Simulation summary

| formula | symmetry | theory | remark | top zone-centre optical mode [cm⁻¹] | experiment |
|---|---|---|---|---|---|
| Rh7 Zn1 | Fm3̄m | HSE12 | without LO-TO splitting | 259 | - |
| Na2 P1 S4 Tl1 | I4̄2m | SevenNet-l3i5 (machine-learned potential) | without LO-TO splitting | 500 | - |
| C1 Ti6 Zn2 | Fm3̄m | MACE-MPA-0 (machine-learned potential) | without LO-TO splitting | 506 | - |
| Mn1 Pd6 Zr1 | P4/mmm | DFT (LDA) | without LO-TO splitting | 222 | - |
| Co1 Ge3 Hf2 Pd3 | Amm2 | SevenNet-l3i5 (machine-learned potential) | doubtful: it relaxed to a cell whose proportions differ from the given one's by over 8%; without LO-TO splitting | 249 | - |
| Nb4FeIr3 | I4/mmm | DFT-r2SCAN | without LO-TO splitting | 256 | - |
| Ge1 O1 Pb3 | Pm3̄m | MACE-MPA-0 (machine-learned potential) | without LO-TO splitting | 97 | - |
| Hf1 Ni1 Si2 V2 | R3̄m | SevenNet-l3i5 (machine-learned potential) | doubtful: it relaxed to a cell whose proportions differ from the given one's by over 8%; without LO-TO splitting | 417 | - |
| TaCd | Cmme | DFT-PBEsol | without LO-TO splitting | 181 | - |
| Al1 Fe14 Ga1 | Cmmm | DFT-PBEsol | without LO-TO splitting | 406 | - |
| Ge1 La1 Ru2 | Cmcm | PET-MAD-S 1.6 (machine-learned potential) | without LO-TO splitting | 271 | - |
| CdHg4Te5 | I-4 | PET-OMAD-S (machine-learned potential) | without LO-TO splitting | 147 | Hg0.8Cd0.2Te (alloy, F-43m): highest zone-centre phonon = 153.7 cm⁻¹ (film, 30 K, far-infrared reflectivity) |